{"compound": "tetragonal YAgF4", "space_group": "I41/amd, No. 141", "method": "DFT-HSE06", "theoretical band gap [eV]": 4.67}
{"compound": "Ba2GeO4", "space_group": "P21/c", "method": "DFT-HSE06", "theoretical band gap [eV]": 5.83}
{"compound": "wurtz-stannite AgCd2GaSe4", "space_group": "Pmn21, No. 31", "method": "DFT-HSE06", "theoretical band gap [eV]": 1.53, "experiment": "band gap = 1.7 eV (293 K, optical absorption edge)"}
{"compound": "monoclinic KSb5S8", "space_group": "Pc, No. 7", "method": "DFT-HSE06", "theoretical band gap [eV]": 2.20, "experiment": "optical gap = 1.82 eV (crystalline)"}
{"compound": "tetragonal Sr2Ca2As2O", "space_group": "I4/mmm, No. 139", "method": "GW (G₀W₀@r2SCAN)", "theoretical band gap [eV]": 2.30}
{"compound": "Dion–Jacobson RbLaNb2O7", "space_group": "Imma, No. 74", "method": "DFT-HSE06", "theoretical band gap [eV]": 3.43}
{"compound": "monoclinic Tl2ThSe3", "space_group": "C2/m, No. 12", "method": "r2SCAN+rVV10", "theoretical band gap [eV]": 2.02}
{"compound": "LaCrTe3", "space_group": "Pnma", "method": "DFT-HSE06", "theoretical band gap [eV]": 0.35}
{"compound": "tetragonal Ga2AsS4", "space_group": "P4/nnc, No. 126", "method": "DFT-HSE06", "theoretical band gap [eV]": 2.84}
{"compound": "YCuZnP2", "space_group": "P3m1", "method": "DFT-HSE06", "theoretical band gap [eV]": 0.49}
{"compound": "monoclinic BiZnF5", "space_group": "C2/c, No. 15", "method": "DFT-HSE06", "theoretical band gap [eV]": 5.64}
{"compound": "rhombohedral Sc4Ni3Pt", "space_group": "R-3m, No. 166", "method": "DFT-r2SCAN", "theoretical band gap [eV]": 0.00}
{"compound": "monoclinic CdAsO2F", "space_group": "P21/m, No. 11", "method": "DFT-HSE06", "theoretical band gap [eV]": 3.43}
{"compound": "orthorhombic Ba2YGeSe5", "space_group": "Cmc21, No. 36", "method": "DFT-HSE06", "theoretical band gap [eV]": 0.00}
{"compound": "triclinic C16H12NiO12", "space_group": "P-1, No. 2", "method": "r2SCAN+rVV10", "theoretical band gap [eV]": 1.78}
{"compound": "tetragonal AgCu2TaS4", "space_group": "I-42m, No. 121", "method": "DFT-HSE06", "theoretical band gap [eV]": 1.50}
{"compound": "cubic TiRhAs", "space_group": "F-43m, No. 216", "method": "DFT-HSE06", "theoretical band gap [eV]": 1.63}
{"compound": "tetragonal Tl4CrI6", "space_group": "P4/mnc, No. 128", "method": "DFT-HSE06", "theoretical band gap [eV]": 2.00}
{"compound": "trigonal Ba2BeH6", "space_group": "P-3m1, No. 164", "method": "DFT-HSE06", "theoretical band gap [eV]": 3.01}
{"compound": "K3InNp2S6", "space_group": "C2/m", "method": "DFT-HSE06", "theoretical band gap [eV]": 1.07}
{"compound": "hexagonal Zr5InPb3", "space_group": "P63/mcm, No. 193", "method": "DFT-r2SCAN", "theoretical band gap [eV]": 0.00}
{"compound": "monoclinic BaSr2F7", "space_group": "C2/m, No. 12", "method": "DFT-HSE06", "theoretical band gap [eV]": 2.76}
{"compound": "triclinic CsMgCo2Br8", "space_group": "P-1, No. 2", "method": "DFT-HSE06", "theoretical band gap [eV]": 0.23}
{"compound": "trigonal SrIn2GeSi", "space_group": "P3m1, No. 156", "method": "DFT-HSE06", "theoretical band gap [eV]": 0.00}